Simulation summary

formula & symmetry & system & theory & remark & result & measured \\
\hline
intermetallic AgBi & P4/mmm & - & vdW-DF2 & - & calculated electronic band gap 0.0 eV & AgBi (phase not stated): band gap 0 eV (a metal, no gap) \\
hafnium silicide (Hf₂Si) & I4/mcm & - & revPBE & - & calculated electronic band gap 0.0 eV & - \\
ordered SnS₁.₅Se₀.₅ & - & freestanding sheet & r²SCAN & - & E_f -0.5 eV per atom & - \\
2H-WS₂ & - & - & r2SCAN+rVV10 & - & calculated electronic band gap 1.1 eV & band gap 1.3 eV (2H, indirect) \\
1H-CaAlSi & - & +0.5% isotropic strain within the (0001) plane & MACE-MPA-0 (machine-learned potential) & without LO-TO splitting & highest-frequency Γ mode without LO–TO splitting 423 cm^-1 & - \\
In₅N₂Sb₂As & C2 & - & GGA-PBEsol & doubtful & average DOS within approximately ±0.2 eV of the Fermi level 0.024 states/eV per atom & - \\
intermetallic Ba₂ZnBi₂ & Ibam & +1.5% isotropic strain within the (010) plane & MACE-MPA-0 (machine-learned potential) & - & atomic volume 39 A^3/atom & unstrained Ba2ZnBi2 (Ibam): volume 36.96 Å³/atom (200 K, diffraction) \\
intermetallic DyFeCo₄ & P6̄m2 & +0.5% isotropic strain within the (0001) plane & GGA-PBEsol & - & average DOS within approximately ±0.2 eV of the Fermi level 2.081 states/eV per atom; degree of spin polarisation around E_F -80.11 %; largest atomic spin magnetic moment 4.591 Bohr magnetons; strain energy per atom 0.615 meV per atom; ⟨σ_∥⟩ (tension positive) 1.185 GPa & - \\